monoclinic P2 Sr3 (space group #12)
functional: DFT-PBEsol
bulk modulus K: 36 GPa

orthorhombic Al4 Ni2 Ta1 Ti1 (space group #25)
functional: PET-OMat-S (machine-learned potential)
mean atomic volume: 14.7 Å³/atom

AgAlS2 (space group P-4m2), at 1 GPa
functional: hybrid DFT (HSE06)
mean atomic volume: 21.0 Å³/atom
observed: AgAlS2 (P3m1) at ambient pressure: volume 18.14 Å³/atom (diffraction)

orthorhombic ordered In0.6Ga0.4P (space group #44)
functional: DFT (r2SCAN)
a-axis lattice constant: 4.037 Å
b-axis length: 20.20 Å
c lattice constant: 5.745 Å
D_calc: 4.528 g/cm3
average nearest-neighbor distance: 2.424 Å

cubic F6 Mn1 Ti1 (space group #225), +2% uniaxial strain along [111]
functional: DFT-PBEsol
total magnetic moment per atom: 0.62 μB/atom

monoclinic Ba1 Ca2 N8 Sr1 (space group #3)
functional: DFT-PBEsol
bulk modulus K: 65 GPa

δ-WN (space group P-6m2), +2.25% shear strain between [0001] and [1-100]
functional: DFT (r2SCAN)
average nearest-neighbor distance: 2.168 Å
shortest N–neighbor distance in the first coordination shell: 2.168 Å
d_max from N to its first coordination shell: 2.217 Å

Pt2AuZn (space group Pmm2)
functional: DFT-PBEsol
E_form: -0.20 eV atom⁻¹

MgSiO3 post-perovskite (space group Cmcm), +2% uniaxial strain along [010]
functional: hybrid DFT (HSE06)
calculated direct gap E_g,dir: 6.843 eV
observed: unstrained MgSiO3 (enstatite, Pbca): band gap 8.8 eV (300 K, normal-incidence specular reflectance)

β-GeTe
functional: HISS
calculated band gap: 0.55 eV
observed: GeTe (R3m): optical gap 0.5 eV

tetragonal In2 N7 Sc2 Y3 (space group #139)
functional: HSE12s
calculated direct gap E_g,dir: 1.449 eV

orthorhombic Ca2 Cd1 Cu1 Ga6 (space group #21)
functional: vdW-DF3-opt2
mean atomic volume: 19.4 Å³/atom